Calculated properties

According to hybrid DFT (HSE06), AlSb has a computed band gap of 1.8 eV. Experimentally, AlSb (F-43m) has a band gap of 1.65 eV (300 K).
According to an optimally tuned hybrid with spin-orbit coupling, Ag3PO4 (No. 164) has a computed band gap of 2.5 eV.
At the hybrid DFT (HSE06) level, AlFeSm3S7 (No. 173) (remark: 4f levels left out) shows a computed band gap of 2.5 eV.
At the evGW0 level, PbSb2O6-type CaSb2O6 (P-31m) shows a computed band gap of 5.9 eV. As measured, CaSb2O6 (P-31m) has a band gap of 5.0 eV (powder, optical).
According to r²SCAN+rVV10, Al5Sb3Te3 (No. 25) has a computed band gap of 1.2 eV.
At the DFT-PBEsol level, Mn4Al11 (P-1) shows a computed band gap of 0.0 eV.
At the hybrid DFT (HSE06) level, 2H-TaLiS2 (No. 194) shows a computed band gap of 1.1 eV.
According to hybrid DFT (HSE06), PbCa2 (No. 62) has a computed band gap of 0.4 eV. When it is measured, the band gap is 0.46 eV (PbCl2 type).
According to hybrid DFT (HSE06), BiLuBa2O6 (No. 148) has a computed band gap of 3.4 eV.
At the hybrid DFT (HSE06) level, Bi2Ba3O6 (No. 139) shows a computed band gap of 1.1 eV.
According to hybrid DFT (HSE06), rock-salt MgSe (No. 225) has a computed band gap of 2.7 eV. As measured, MgSe (zinc blende, F-43m) has a band gap of 4.05 eV (300 K).
At the hybrid DFT (HSE06) level, Nb2CuLaO7 (No. 123) shows a computed band gap of 1.4 eV.